When a neutral Zn-on-Hg antisite (site 1 of 2) in MgHg2Zn2Te5 (space group Cm) (30-atom cell) is calculated with HSE06, the calculated largest gap near E_F is 1.156 eV and the calculated HOMO-LUMO gap is 1.156 eV.

We ran HSE06 on the InSbTe2 (11-20) surface (space group #160) (film 6.4 angstroms in thickness) and found that its EA is 4.1 eV.

When Ge on the O site in nickelous oxide (space group #166) (1 out of 32) is calculated with PBEsol, the total spin magnetic moment of the cell is 0.000 μ_B and the largest on-site spin moment is 1.322 μ_B.

We ran LDA on a neutral Te interstitial in Co2PtTe4 (space group Fd-3m) (28-atom cell, from the pure elements) (remark: doubtful: it includes the strain energy of another functional's geometry) and found that its E_f is 2.2 eV.

We ran HSE06+D3(BJ) on α-PbO (space group P4/nmm) and found that its calculated largest gap near E_F is 1.945 eV and its calculated HOMO-LUMO gap is 1.945 eV. In the lab, it shows a band gap of 1.8 eV (tetragonal alpha-PbO (litharge), single crystal, reflectivity).

When Y on the Ba site in BaCu2O2 (space group #141) (1 out of 6) is calculated with PET-OMat-S (machine-learned potential), the energy of substitution is -0.8 eV.

When Rh2CoRu5Ni4 (space group #8) is calculated with HSE06, the total magnetic moment per atom is 0.9 μ_B/atom.

When Sc3Cu2AgSe6 (space group #162) is calculated with LDA, the volume per atom is 19 Å3/atom.

When Lu4S5O3 (space group #8) is calculated with SCAN+rVV10 (remark: doubtful: it includes the strain energy of another functional's geometry), the enthalpy of mixing ΔH_mix from the C2/m end members LuO2 and LuS2 is 81.45 meV/atom.

We ran PET-OMAD-S (machine-learned potential) on CaYPt2 (space group #225) and found that its volume per atom is 20 Å3/atom.

When a thin (110)-oriented layer of Zr3Ag5 (ca. 7 Å thick, outermost silver exchanged for zinc) is calculated with optB88-vdW, the D(E) averaged from about 0.2 eV below to about 0.2 eV above E_F is 0.826 states/eV per atom.

We ran LDA on the Pb2SSe (1 1 0) surface (space group #141) (film 10.6 angstroms in thickness) and found that its calculated electronic band gap is 0.0 eV. In the lab, bulk PbS0.5Se0.5 (alloy, Fm-3m) shows a band gap of 0.33 eV (300 K).